DFT results

KNiO2 (space group Cmcm)
functional: r²SCAN
remark: the magnetic order is undecided
largest atomic moment: 0.64 μB
magnetisation: 0.17 T

MoFeB2 (space group Pnma)
functional: r²SCAN
volume: 9.3 Å³ per atom

LaCuSi (space group P-6m2)
functional: r²SCAN
volume: 21.4 Å³ per atom
lab value: LaCuSi (P63/mmc): volume 21.41 Å³/atom (diffraction)

ScMgGa (space group P-62m)
functional: r²SCAN
shear modulus: 56.6 GPa
Young's modulus: 134 GPa